Computed values

Within DFT (PBEsol), AlCu₂InO₄ (C2/m, #12) (remark: doubtful) is found to have an average ε∞ of 5.493 and a static refractive index n(0) averaged over directions of 2.344.

beta-HgS (F-43m) was studied in DFT (LDA), where its atomic volume equals 24.7 Å³ per atom. In the lab, it shows a volume of 25.05 Å³/atom (diffraction).

CaMg₃O₄ (Cmmm, #65) was studied in DFT (r2SCAN), where its ΘD (elastic) equals 839.0 K.

Zn2HfO4 (Imma) was studied in DFT (PBEsol), where its bulk modulus B equals 158 GPa.

Within r²SCAN+SOC, B₂Co₂La (I4/mmm, #139) (external pressure of 12 GPa) is found to have an atomic volume of 12.2 Å³ per atom.

Within PET-OMAD-S (machine-learned potential), Br₄Cs₂Mg (I4/mmm, #139) is found to have a Voigt–Reuss–Hill shear modulus of 7.64 GPa, a Young's modulus (Voigt–Reuss–Hill average) of 19.95 GPa, an elastic stiffness constant C11 of 33.57 GPa, an elastic stiffness constant C12 of 8.41 GPa, an elastic stiffness constant C13 of 9.37 GPa and an elastic stiffness constant C33 of 32.75 GPa.

Within DFT (PBEsol), C₃NTi₄ (P4/mmm, #123) is found to have a lowest q = 0 optical phonon frequency ν_opt (minus sign if imaginary) of 208.2 1/cm, an ab-plane electron-phonon resistivity at 300 K of 15.74 μΩ-cm, a phonon-limited resistivity along the c axis at 300 K of 13.90 μΩ-cm, a λe-ph of 0.361 and an electronic mean free path ℓ at 300 K of 9.746 nm.

In₂Ni₃Ti (P4/mmm, #123) was studied in DFT (PBEsol), where its atomic volume equals 14.3 Å³ per atom.

CuGeSb (P2₁3, #198) was studied in DFT (r2SCAN), where its E_f equals 0.22 eV atom⁻¹.

TiCrNiAl (F-43m) (-2.4% uniaxial strain along [001]) was studied in DFT (r2SCAN), where its crystal density equals 5.530 g/cc, its average nearest-neighbour interatomic distance equals 2.626 Å, its minimum first-shell distance around Ni equals 2.626 Å, its maximum distance from Ni to its first-shell neighbors equals 2.626 Å and its mean lateral strain ε_lat equals 0.963 %.

Within PBEsol0+SOC, AlCu₂InS₃Se (P1, #1) is found to have an atomic volume of 20.1 Å³ per atom.

Within DFT (r2SCAN), Ga₂O₄Zn (Cmcm, #63) is found to have a direction-averaged hole mass mh (harmonic mean) of 1.389 m_e.

Within HSE12, CuGaNiPd (I4̄m2, #119) is found to have an atomic volume of 12.7 Å³ per atom.

Within DFT (r2SCAN), RaMgPH (P3m1) (+1% biaxial strain in the (0001) plane) is found to have a static relative permittivity of 14.5.

ordered Si₂.₅Ge₀.₅C₂ (I4̄, #82) was studied in r²SCANh, where its calculated smallest valence-to-conduction band gap at the same k-point equals 1.872 eV.

zinc blende CdS (biaxially strained by +1% in the (110) plane, cell otherwise fixed) was studied in PET-OMat-S (machine-learned potential), where its strain energy equals 1.957 meV/atom and its mean biaxial stress (tension positive) equals 1.168 GPa.